Fr2AsOF5 (space group I4mm) by HSE06 => CBM effective mass 0.55 mₑ
MgPd6Al (space group P4/mmm) by r2SCAN => C33 184.8 GPa, C44 76.53 GPa, Poisson's ratio (Voigt–Reuss–Hill average) 0.383, polycrystalline longitudinal sound velocity 4.699 km/s, polycrystalline transverse sound velocity 2.045 km/s, θD^el 279.8 K
Hg2Cu2S3Te (space group Cm) by PBEsol+D3 => calculated band gap 0.00 eV
PtNb2S6 (space group C2/m), at a pressure of 1.5 GPa by r²SCAN+D3(BJ) => largest Pt–ligand distance in the first coordination shell 2.329 Å, ΔV/V0 -3.291 %
LaTaN2O (space group Fmmm), +1.5% strain applied along the [100] axis by r2SCAN => cell volume per atom 13.3 Å³/atom
VPt2Ge (space group I4/mmm), on the lattice of VNi2Ge by OFR2 => average DOS within approximately ±0.2 eV of the Fermi level 0.503 states/eV per atom, mean Fermi speed 4.308 10⁵ m/s, near-EF spin polarization 11.76 %, maximum atom-resolved spin moment 1.169 μB
Ca2MgAg4Al3 (space group P-4m2), at the lattice parameters of Ca2MgAg4Ga3 by PBEsol => average DOS within approximately ±0.2 eV of the Fermi level 0.475 states/eV per atom
Hf4InGaN2 (space group P-6m2) by PET-OMat-S (machine-learned potential) => shear modulus (VRH average) 85.83 GPa, polycrystalline Young's modulus (Hill) 215.5 GPa, C11 258.8 GPa, C12 82.54 GPa, C13 103.1 GPa, C33 227.8 GPa
AgSn2Se3 (space group C2/m), C2/m configuration by PBEsol => average DOS within approximately ±0.4 eV of the Fermi level 0.351 states/eV per atom, energy difference ΔE with respect to the Immm ordered configuration 2.624 meV/atom
Mn3Pt2PdNi2 (space group Pmmm) by PBEsol => ΔHf -0.17 eV per atom
Pb2MgSe3 (space group Immm) by LDA => mh* (harmonic average over directions) 0.180 mₑ
MgZrIrCo (space group P4/nmm) by PBEsol => magnetic moment 0.09 μB per atom
Ge6SnSSe6 (space group R3m) by HISS => cell volume per atom 24.1 Å³/atom
Sn2ZrSe5Te (space group P3m1) by HSE06 (remark: doubtful: it includes the strain energy of another functional's geometry) => ΔHf -0.71 eV per atom
Y2Co4Si3P (space group P4mm) by PBEsol => cell volume per atom 14.0 Å³/atom
HfTaCr2C4 (space group R-3m) by PET-OMat-S (machine-learned potential) => ΔHf -0.27 eV per atom
dimorphite (tetraarsenic trisulfide) (space group Pnma), at a pressure of 2 GPa by rev-vdW-DF2 => cell volume per atom 22.9 Å³/atom [expt.: As4S3 (Pnma) at ambient pressure: volume 26.28 Å³/atom (diffraction)]
C4H6AuF6N2P (space group Pa-3), +2% strain applied along the [110] axis by HSE06+D3(BJ) (remark: doubtful: the cells may differ in a second way, such as a distortion that only some of them made, so their differences needn't come from the stated change) => calculated Eg (direct) 5.937 eV
Pu2SOF2 (space group P-4m2), 33% unlike-species pairs, P-4m2 ordering by HSE12 => magnetic moment 1.67 μB per atom
In2Al4As5P (space group P3m1) by B3LYP => calculated Eg (direct) 1.963 eV
Rh3Pt2Ni (space group P3m1) by WC (remark: not the ground state) => magnetic moment 0.31 μB per atom
TiNbF6 (space group Fm-3m) by LDA (remark: doubtful) => maximum atom-resolved spin moment 1.236 μB
Ni5Cu3 (space group Cmmm) by r²SCAN+rVV10 => cell volume per atom 10.7 Å³/atom
Nb2Cu3Ir (space group P6_3/mmc) by OFR2 (remark: doubtful: it includes the strain energy of another functional's geometry) => ΔHf -0.09 eV per atom